Q: What does PBE+U give for Fe$_{3}$RbF$_{10}$ (space group I$\bar{4}$2m)?
A: The volume is 11.2 Å³/atom.

Task: estimate the r²SCAN result for Ba2BiSbO6 (space group Fm-3m) (+2.4% biaxial strain in the (001) plane, other dimensions held).
Answer: mean distance to the nearest neighbour 2.254 Å, shortest distance from O to its first shell of neighbours 1.995 Å and longest distance from O to its first shell of neighbours 2.028 Å

In experiments on BN (hexagonal (layered), P63/mmc), the smallest direct gap is 6.42 eV (film, 300 K, photocurrent excitation spectroscopy).
Task: estimate the PBEsol result for rocksalt boron nitride.
Answer: calculated smallest direct gap 5.801 eV

Q: What does RPBE give for TaSiC$_{2}$ (space group Pm) (remark: doubtful: it includes the strain energy of another functional's geometry)?
A: The formation energy is 0.04 eV/atom.

Task: estimate the MACE-MPA-0+D3(BJ) (machine-learned potential) result for In$_{2}$NP (space group P3m1).
Answer: volume 20.2 Å³/atom

Task: estimate the PBEsol result for Zn$_{5}$MgO$_{6}$ (space group R3) (-1% biaxial strain in the (0001) plane).
Answer: lattice constant a 5.560 Å, lattice constant c 15.79 Å, density 5.272 g/cm³, mean distance to the nearest neighbour 1.964 Å, shortest distance from O to its first shell of neighbours 1.958 Å and longest distance from O to its first shell of neighbours 1.983 Å

Q: What does LDA give for ordered Sr$_{0.5}$Ca$_{0.5}$FeO$_{3}$ (space group P4/mmm)?
A: The net magnetic moment is 0.66 μB/atom.

Task: estimate the PET-OMAD-S (machine-learned potential) result for Ti$_{2}$TaZrSi$_{4}$ (space group Cmmm).
Answer: formation energy -0.53 eV/atom